According to SevenNet-0 (machine-learned potential), RuNa<sub>4</sub>O<sub>4</sub> (space group I4/m) has a V/N of 14.1 Å3/atom.
At the DFT-PBE level, MgGa<sub>2</sub>O<sub>4</sub> (magnesium gallate) (space group R3m) shows a V/N of 10.7 Å3/atom.
According to DFT (r2SCAN), wurtzite cadmium sulfide has a V/N of 25.3 Å3/atom. Experiment gives it a volume of 25.12 Å³/atom (diffraction).
According to GFN1-xTB (tight binding), Si<sub>6</sub>Ge<sub>3</sub>CSn<sub>2</sub> (space group Cm) (-2.25% biaxial strain in the (001) plane) has a V/N of 21.6 Å3/atom.
According to DFT-PBE, Sc<sub>2</sub>O<sub>3</sub> (scandium oxide) (space group R3m) has a V/N of 12.6 Å3/atom. As measured, Sc2O3 (Ia-3) has a volume of 11.92 Å³/atom (diffraction).
At the DFT (LDA) level, MgS (magnesium sulfide) (space group P6<sub>3</sub>mc) shows a V/N of 21.9 Å3/atom. Experimentally, MgS (Fm-3m) has a volume of 17.61 Å³/atom (diffraction).
According to PBE+U, CrSr<sub>4</sub>O<sub>6</sub> (space group C2/c) has a V/N of 15.0 Å3/atom.
According to MACE-MPA-0 (machine-learned potential), GaInO<sub>3</sub> (space group R3c) (-1% biaxial strain in the (10-10) plane) has a V/N of 11.3 Å3/atom. Experiment gives unstrained GaInO3 (P63/mmc) a volume of 11.42 Å³/atom (diffraction).
At the DFT (r2SCAN) level, SnGeSb<sub>2</sub>Te<sub>5</sub> (space group Cm) (-1% uniaxial strain along [001]) shows a V/N of 32.8 Å3/atom.
According to SevenNet-l3i5 (machine-learned potential), AlGaAs<sub>2</sub> (space group P3m1) (P3m1 order with 50% unlike pairs) has a V/N of 23.7 Å3/atom.
At the SevenNet-0+D3(BJ) (machine-learned potential) level, LaY2LuO6 (space group P3m1) shows a V/N of 13.9 Å3/atom.
At the SevenNet-l3i5 (machine-learned potential) level, MgCuP (space group Pnma) shows a V/N of 14.9 Å3/atom.
According to DFT-PBEsol, Pb<sub>2</sub>SSe (space group P3m1) has a V/N of 33.3 Å3/atom.
According to MACE-MPA-0 (machine-learned potential), M'-yttrium tantalate (space group P2/c) has a V/N of 12.7 Å3/atom. Experimentally, it has a volume of 12.21 Å³/atom (diffraction).
According to SevenNet-0 (machine-learned potential), Cu (copper) has a V/N of 11.8 Å3/atom. In the lab, Cu (Fm-3m) shows a volume of 11.50 Å³/atom (diffraction).
According to DFT-PBEsol, TiSi<sub>2</sub> (titanium disilicide) (space group Fm-3m) has a V/N of 16.9 Å3/atom. In experiments on TiSi2 (Fddd), the volume is 14.14 Å³/atom (diffraction).
According to DFT-PBEsol, Ta6NbC7 (space group R-3m) has a V/N of 11.0 Å3/atom.
At the DFT-PBEsol level, NiCuBaP<sub>2</sub> (space group I-4m2) shows a V/N of 18.4 Å3/atom.
At the optB88-vdW level, Co<sub>2</sub>Hf (space group Fd-3m) (remark: doubtful) shows a V/N of 13.3 Å3/atom. Experimentally, Co2Hf (Fd-3m) has a volume of 13.68 Å³/atom (diffraction).
According to PET-OMAD-S (machine-learned potential), SnPt<sub>6</sub>Si<sub>2</sub> (space group P-62m) has a V/N of 15.4 Å3/atom.
At the PET-OMat-S (machine-learned potential) level, indium monotelluride-II (at 2 GPa) shows a V/N of 29.8 Å3/atom. Experimentally, InTe (Fm-3m) at ambient pressure has a volume of 29.22 Å³/atom (diffraction).
According to DFT-PBEsol, Ti<sub>3</sub>SeS<sub>2</sub> (space group P-6m2) (+1% uniaxial strain along [0001]) has a V/N of 15.1 Å3/atom.
At the DFT (LDA) level, ReMoSe<sub>4</sub> (space group P-6m2) shows a V/N of 19.0 Å3/atom.
At the DFT-PBE level, Pd<sub>3</sub>Mn<sub>2</sub>Si<sub>2</sub> (space group Pbam) shows a V/N of 14.8 Å3/atom.
According to WC, alpha-Sr<sub>3</sub>P<sub>2</sub>O<sub>8</sub> (-1% uniaxial strain along [11-20]) has a V/N of 12.4 Å3/atom. Experiment gives unstrained Sr3P2O8 (R-3m) a volume of 12.76 Å³/atom (diffraction).
According to PET-MAD-S 1.6 (machine-learned potential), SnTiBa<sub>2</sub>O<sub>6</sub> (space group P4/mmm) (+2% uniaxial strain along [001]) has a V/N of 13.6 Å3/atom.
According to AM05, W<sub>2</sub>InCuO<sub>8</sub> (space group C2/c) (-0.5% biaxial strain in the (001) plane) has a V/N of 11.5 Å3/atom. Experiment gives unstrained W2InCuO8 (C2/c) a volume of 11.68 Å³/atom (diffraction).
According to SevenNet-0 (machine-learned potential), MoZrN<sub>2</sub> (space group P-3m1) (+0.5% biaxial strain in the (0001) plane) has a V/N of 11.0 Å3/atom.
At the DFT-PBE level, Cs2NaInCl6 (space group Fm-3m) shows a V/N of 31.0 Å3/atom.
At the DFT-PBEsol level, KI (space group Pm-3m) shows a V/N of 37.9 Å3/atom. In the lab, KI (Fm-3m) shows a volume of 43.78 Å³/atom (diffraction).
At the rigid-ion Morse (force field) level, SnTiCaSrO<sub>6</sub> (space group I-4) (-0.5% biaxial strain in the (100) plane) shows a V/N of 12.2 Å3/atom.
According to rev-vdW-DF2, Mo<sub>2</sub>SeTe<sub>3</sub> (space group P3m1) (-2% uniaxial strain along [0001]) has a V/N of 23.6 Å3/atom.